Calculated properties

formula & space group & case & functional & remark & result & measured \\
\hline
W3Si2 & P4/mbm & -2% biaxial strain in the (001) plane & HSE & doubtful & strain energy 14.20 meV per atom & - \\
MnPt2Ni3 & Pmmm & at 4 GPa & GGA-PBEsol & - & lattice constant a 2.651 Å; cell length b 3.490 Å; unit cell dimension c 7.847 Å; D$_{calc}$ 14.21 g cm⁻³; average nearest-neighbor distance 2.510 Å; shortest Ni–X distance (X in the first shell) 2.432 Å & - \\
Mg$_3$GeZn$_3$O$_7$ & #160 & - & SevenNet-0 (machine-learned potential) & without LO-TO splitting & highest-frequency Γ mode without LO–TO splitting 582 cm-1 & - \\
CdZnSSe & P63mc & - & HSE & - & calculated smallest direct gap 2.244 eV & Cd0.5Zn0.5S0.5Se0.5 (wurtzite, P63mc): band gap = 2.43 eV (film, 300 K, optical transmission) \\
Ni3In & Pm-3m & +3.6% shear strain between [110] and [001] & LDA & - & calculated VBM–CBM gap 0.0 eV & unstrained Ni3In (P63/mmc): band gap = 0 eV (a metal, no gap) \\
Nb2Fe3Sn2 & R3m & - & PET-OMat-S (machine-learned potential) & - & second-order elastic constant C$_{44}$ 80.36 GPa; Poisson's ratio (Hill) 0.313; aggregate compressional wave velocity V$_P$ 5.482 km s⁻¹; isotropic aggregate V$_S$ 2.861 km s⁻¹; Debye temperature (elastic) 378.3 K & - \\
AgLa2O3H & Immm & - & TASK & - & DOS within ~0.2 eV of E$_F$ 0.097 states/eV per atom & - \\
L10 FeAu & - & - & HSE & - & enthalpy of formation 0.0 eV/atom & - \\